DFT results

tetragonal In4GaP4As (space group I-4m2), Se substituting for P (Se_{P}) (next to 4 In), 1 in every 12 substituted | DFT-HSE06 | theoretical maximum gap around the Fermi energy 1.028 eV | theoretical HOMO-LUMO energy gap ΔE_HL 0.000 eV
YSc5N6 (space group P4/mmm) | DFT-r2SCAN | theoretical maximum gap around the Fermi energy 0.298 eV | theoretical HOMO-LUMO energy gap ΔE_HL 0.298 eV
hexagonal perovskite Ba5Ta4O15, Hf substituting for Ba (Hf_{Ba}) (site 1 of 3), 1 in every 5 substituted | optB88-vdW | theoretical maximum gap around the Fermi energy 2.692 eV | theoretical HOMO-LUMO energy gap ΔE_HL 0.000 eV; vs observed: undoped Ba5Ta4O15 (P-3m1): band gap 3.98 eV (powder, UV-vis diffuse reflectance)
tetragonal Au2ZnAt4 (space group P-42m), In substituting for Zn (In_{Zn}), 1 in every 4 substituted | DFT-HSE06 | theoretical maximum gap around the Fermi energy 0.732 eV | theoretical HOMO-LUMO energy gap ΔE_HL 0.000 eV
MgPb3SnS5 (space group Cm), Bi substituting for Pb (site 2 of 3), 1 in 9 | DFT-r2SCAN | theoretical maximum gap around the Fermi energy 0.352 eV | theoretical HOMO-LUMO energy gap ΔE_HL 0.000 eV
monoclinic Ge11C (space group C2), Ga substituting for Ge (Ga_{Ge}) (site 6 of 6), 1 in every 22 substituted | DFT-HSE06 | theoretical maximum gap around the Fermi energy 0.342 eV | theoretical HOMO-LUMO energy gap ΔE_HL 0.000 eV
tetragonal Cs2AsBr5 (space group I4mm), neutral Cs vacancy (V_{Cs}), 32-atom supercell | DFT-r2SCAN | theoretical maximum gap around the Fermi energy 2.861 eV | theoretical HOMO-LUMO energy gap ΔE_HL 0.000 eV
B4PAsSb2 (space group Pmm2), N substituting for As, 1 in 8 | r2SCAN0 | theoretical maximum gap around the Fermi energy 1.622 eV | theoretical HOMO-LUMO energy gap ΔE_HL 1.622 eV
monoclinic Ga2Al4P3As3 (space group Pm), neutral Ga-on-Al antisite defect (Ga_{Al}) (site 1 of 4), 24-atom supercell | HSE06@PBE | theoretical maximum gap around the Fermi energy 1.981 eV | theoretical HOMO-LUMO energy gap ΔE_HL 1.981 eV
Sc2ZnO4 (space group Fd-3m) | r2SCAN+rVV10 | theoretical maximum gap around the Fermi energy 3.651 eV | theoretical HOMO-LUMO energy gap ΔE_HL 3.651 eV
monoclinic Ga3Al3P5As (space group P2), neutral As-on-P antisite defect (As_{P}) (site 3 of 3), 24-atom supercell | DFT-HSE06 | theoretical maximum gap around the Fermi energy 2.060 eV | theoretical HOMO-LUMO energy gap ΔE_HL 2.060 eV
Cu2HgSiS4 (space group Pmn21) | DFT-HSE06 | theoretical maximum gap around the Fermi energy 1.660 eV | theoretical HOMO-LUMO energy gap ΔE_HL 1.660 eV
trigonal Hf4ZrS6Se4 (space group P3m1) | HSE06+D3(BJ) | theoretical maximum gap around the Fermi energy 1.258 eV | theoretical HOMO-LUMO energy gap ΔE_HL 1.258 eV
rhombohedral SrCaY4S8 (space group R3m), neutral S vacancy (V_{S}) (next to 1 Sr and 3 Y), 28-atom supercell | B1WC | theoretical maximum gap around the Fermi energy 2.141 eV | theoretical HOMO-LUMO energy gap ΔE_HL 1.189 eV
2H-CuAlO2 (space group P63/mmc) | DFT-HSE06 | theoretical maximum gap around the Fermi energy 3.492 eV | theoretical HOMO-LUMO energy gap ΔE_HL 3.492 eV
HgCN2 (space group P21/c), As substituting for N (3-fold site), 1 in 16 | DFT-HSE06 | theoretical maximum gap around the Fermi energy 2.776 eV | theoretical HOMO-LUMO energy gap ΔE_HL 2.776 eV
Hf4S7Se, free-standing 2D crystal | HSE12 | theoretical maximum gap around the Fermi energy 2.052 eV | theoretical HOMO-LUMO energy gap ΔE_HL 2.052 eV
tetragonal Cs3CdH5 (space group I4/mcm), neutral Cd vacancy (V_{Cd}), 36-atom supercell | DFT-HSE06 | theoretical maximum gap around the Fermi energy 3.593 eV | theoretical HOMO-LUMO energy gap ΔE_HL 3.593 eV
stishovite (silica) (space group P4_2/mnm) | GW (G0W0@r2SCAN) | theoretical maximum gap around the Fermi energy 8.680 eV | theoretical HOMO-LUMO energy gap ΔE_HL 8.680 eV; vs observed: optical gap 8.75 eV (single crystal, 290 K, optical absorption threshold)
orthorhombic SrN6 (space group Fddd) | DFT-HSE06 | theoretical maximum gap around the Fermi energy 5.003 eV | theoretical HOMO-LUMO energy gap ΔE_HL 5.003 eV
BaPdAsO5 (space group C2/c) | DFT-HSE06 | theoretical maximum gap around the Fermi energy 1.669 eV | theoretical HOMO-LUMO energy gap ΔE_HL 0.000 eV
tetragonal RbMgBi (space group P4/nmm), neutral Rb vacancy (V_{Rb}), 24-atom supercell | DFT-HSE06 | theoretical maximum gap around the Fermi energy 0.950 eV | theoretical HOMO-LUMO energy gap ΔE_HL 0.000 eV
orthorhombic ScGaAlN3 (space group Cmc2_1), neutral interstitial Sc (Sc_{i}), 24-atom supercell | DD-r2SCANH (remark: doubtful) | theoretical maximum gap around the Fermi energy 1.332 eV
monoclinic YSc4AlN6 (space group Cm), Se substituting for N (Se_{N}) (next to 1 Al, 3 Sc and 2 Y), 1 in every 12 substituted | DFT-HSE06 | theoretical maximum gap around the Fermi energy 1.170 eV | theoretical HOMO-LUMO energy gap ΔE_HL 0.000 eV
orthorhombic RbKPtTe2 (space group Imm2), neutral Rb vacancy (V_{Rb}), 40-atom supercell | DFT-HSE06 | theoretical maximum gap around the Fermi energy 1.413 eV | maximum local spin moment 0.052 μB
orthorhombic Y2SSe2 (space group Cmcm), neutral Y vacancy (V_{Y}) (6-fold site), 30-atom supercell | DFT-HSE06 (remark: doubtful: the cell, or its vacuum, may be too small for this result) | theoretical maximum gap around the Fermi energy 0.532 eV
trigonal BiSb5Se3Te6 (space group P3m1), neutral Se-on-Te antisite defect (Se_{Te}) (site 5 of 6), 45-atom supercell | HSE06+D3(BJ) | theoretical maximum gap around the Fermi energy 0.529 eV | theoretical HOMO-LUMO energy gap ΔE_HL 0.529 eV
Rb2K2RhO4 (space group C2/m), Fe substituting for Rh, 1 in 4 | DFT-HSE06 | theoretical maximum gap around the Fermi energy 2.399 eV | theoretical HOMO-LUMO energy gap ΔE_HL 2.399 eV | total spin magnetic moment of the cell 13 μB | maximum local spin moment 3.125 μB
CdHg3Te4 (space group I-42m), neutral Cd vacancy, 32-atom cell | DFT-HSE06 | theoretical maximum gap around the Fermi energy 0.430 eV | theoretical HOMO-LUMO energy gap ΔE_HL 0.000 eV
orthorhombic Zn2SSe (space group Pmm2) | DFT-r2SCAN | theoretical maximum gap around the Fermi energy 2.174 eV | theoretical HOMO-LUMO energy gap ΔE_HL 2.174 eV
α-NaVO3 (space group C2/c), Li substituting for Na (site 2 of 2), 1 in 8 | DFT-HSE06 | theoretical maximum gap around the Fermi energy 4.799 eV | theoretical HOMO-LUMO energy gap ΔE_HL 4.799 eV; vs observed: undoped NaVO3 (C2/c): band gap 3.1 eV (powder, 295 K, diffuse reflectance)
monoclinic Gd2ZnO4 (space group C2/m) | DFT-PBEsol | theoretical maximum gap around the Fermi energy 2.789 eV | theoretical HOMO-LUMO energy gap ΔE_HL 2.789 eV